formula & space group & case & lab value & theory & remark & result \\
\hline
Sb$_{2}$AlP$_{2}$As & Cm, no. 8 & - & - & r²SCAN+D3(BJ) & doubtful: it includes the strain energy of another functional's geometry & formation energy per atom 0.0 eV per atom \\
zinc blende beryllium oxide & - & +0.8% biaxial strain in the (111) plane & - & Tersoff (force field) & - & strain energy 1.592 meV/atom; average in-plane stress (tensile positive) 4.242 GPa \\
SnGeO$_{4}$ & Cmmm, no. 65 & - & - & LDA & - & volume per atom 10 A^3/atom \\
lithium scandium tetrafluoride & R$\bar{3}$m, no. 166 & - & - & PBE & doubtful & hole effective mass m$_{h}$* harmonically averaged over directions 2.550 m_e \\
NbTi$_{3}$Si$_{8}$ & Cm, no. 8 & - & - & PBE & - & volume per atom 15 A^3/atom \\
Sn$_{3}$TiS$_{8}$ & R$\bar{3}$m, no. 166 & - & - & PET-MAD-S 1.6 (machine-learned potential) & - & lowest Γ-point phonon frequency excluding acoustic modes (imaginary reported as negative) 58.64 cm⁻¹ \\
AlGaSc$_{2}$N$_{4}$ & Imm2, no. 44 & +1.5% uniaxial strain along [010] & - & PBEsol & doubtful & electron effective mass 0.27 m_e \\
In$_{4}$ZnCdO$_{8}$ & F$\bar{4}$3m, no. 216 & - & - & WC & - & calculated bandgap 1.1 eV \\
hexagonal tungsten trioxide & P6/mmm, no. 191 & - & WO3 (P21/c): smallest direct gap = 3.5 eV (direct optical gap, photoelectrochemical) & HSE06@PBE & - & calculated lowest direct bandgap 2.913 eV \\
CoFeCrScO$_{6}$ & R3, no. 146 & +1.5% shear strain between [1-100] and [0001] & - & HSE06 & doubtful: the k-points may have missed a band edge, or a crossing of bands & calculated bandgap 3.1 eV \\
tellurium trioxide & R$\bar{3}$c, no. 167 & at 10 GPa & TeO3 (VF3-type rhombohedral (phase I, beta-TeO3), R-3c) at ambient pressure: band gap = 3.25 eV (powder) & GW (G₀W₀@PBE) & - & calculated bandgap 3.0 eV \\
HfAl$_{2}$SrO$_{6}$ & Imm2, no. 44 & on the lattice of BaAl2HfO6 & - & PBEsol & - & calculated lowest direct bandgap 4.067 eV \\
AlFe$_{2}$O$_{4}$ spinel & - & -1.5% biaxial strain in the (111) plane & - & PBEsol & - & volume per atom 10 A^3/atom \\
MgHgAsBr & P3m1 & - & - & PBE & - & lattice parameter a 4.507 angstrom; c-axis length 7.230 angstrom; mass per unit volume 4.958 g/cm^3; average nearest-neighbor distance 2.592 angstrom \\
selenium & P3$_{1}$21, no. 152 & -2.4% biaxial strain in the (0001) plane & unstrained Se (P3221): volume = 27.10 Å³/atom (diffraction) & PBE+D3(BJ) & - & volume per atom 24 A^3/atom \\
VSnS4 & Cmmm & at 2 GPa & - & LDA & - & magnetic moment 0.2 μB per atom \\
InGa$_{4}$N$_{5}$ & R$\bar{3}$m, no. 166 & +1% biaxial strain in the (0001) plane & - & PBE+D3 & - & hole effective mass m$_{h}$* harmonically averaged over directions 0.629 m_e \\
CdNa$_{6}$Cl$_{8}$ & Fm$\bar{3}$m, no. 225 & - & - & revPBE & - & calculated lowest direct bandgap 4.452 eV \\
MgB$_{2}$ZrO$_{6}$ & R$\bar{3}$, no. 148 & - & - & r2SCAN & doubtful: it includes the strain energy of another functional's geometry & formation energy per atom -3.1 eV per atom \\
SnSi4C5 & P3m1 & - & - & PET-OMat-S (machine-learned potential) & - & volume per atom 12 A^3/atom \\
perovskite rubidium manganese fluoride & Pm$\bar{3}$m, no. 221 & - & - & PBEsol & not the ground state & magnetic moment 1.0 μB per atom \\
CuCd & Amm2, no. 38 & on the lattice of AuCu & - & r2SCAN & - & calculated bandgap 0.0 eV \\
Sr2TiNbO6 & P4/mmm & +1.2% biaxial strain in the (110) plane & - & PBEsol & - & volume per atom 13 A^3/atom \\
SnZrHf$_{2}$O$_{8}$ & P$\bar{4}$m2, no. 115 & - & - & PBEsol & doubtful & hole effective mass m$_{h}$* harmonically averaged over directions 1.652 m_e \\
Li$_{3}$AgH$_{8}$N$_{4}$ & I$\bar{4}$, no. 82 & +3% biaxial strain in the (001) plane & - & AM05 & - & hole effective mass m$_{h}$* harmonically averaged over directions 2.529 m_e; strain energy 2.026 meV/atom; average in-plane stress (tensile positive) 1.150 GPa \\
PdCo$_{2}$Fe & P4mm, no. 99 & - & - & LDA & - & magnetic moment 1.6 μB per atom \\
ferroelectric orthorhombic hafnium oxide & - & - & HfO2 (P21/c): volume = 11.53 Å³/atom (diffraction) & MACE-MPA-0 (machine-learned potential) & - & volume per atom 11 A^3/atom \\
ZnCd$_{2}$MgS$_{4}$ & Pm, no. 6 & -1.2% biaxial strain in the (001) plane & - & PBEsol & - & lattice parameter a 6.464 angstrom; unit-cell parameter b 3.950 angstrom; c-axis length 7.045 angstrom; mass per unit volume 4.087 g/cm^3; average nearest-neighbor distance 2.397 angstrom; d$_{min}$(Cd–first shell) 2.484 angstrom \\
monoclinic NiP2 & C2/c & - & - & PBEsol & doubtful: the gap is so narrow that the bands may be inverted & electron effective mass 0.08 m_e \\
MnNi & P4/mmm, no. 123 & - & a = 2.6, c = 3.55 Å (L1_0, small primitive tetragonal cell) & PBEsol & - & lattice parameter a 2.476 angstrom; c-axis length 3.572 angstrom; mass per unit volume 8.614 g/cm^3; average nearest-neighbor distance 2.476 angstrom \\
Ga$_{4}$SeS$_{3}$ & - & 2D sheet, -0.8% uniaxial strain in its plane, at right angles to a shortest lattice vector & - & r2SCAN & - & calculated lowest direct bandgap 2.854 eV \\
delafossite copper indium oxide & R$\bar{3}$m, no. 166 & -0.5% biaxial strain in the (10-10) plane & - & PBEsol & - & lattice strain Δd/d$_{0}$ of the (10$\bar{1}$0) planes 0.517 % \\